Computed values

| crystal | space group | case | method | volume [Å³ per atom] | experiment |
|---|---|---|---|---|---|
| beta-tin | I4₁/amd, tetragonal | - | PET-MAD-S 1.6 (machine-learned potential) | 27.6 | volume 27.06 Å³/atom (298 K, diffraction) |
| Hf3Si3N8 | C2 | at 20 GPa | MACE-MPA-0+D3(BJ) (machine-learned potential) | 10.5 | - |
| In₃NPAs | P3m1, trigonal | - | PET-MAD-S 1.6 (machine-learned potential) | 22.9 | - |
| Au₄PbSnP₄ | Amm2, orthorhombic | - | r²SCAN | 20.9 | - |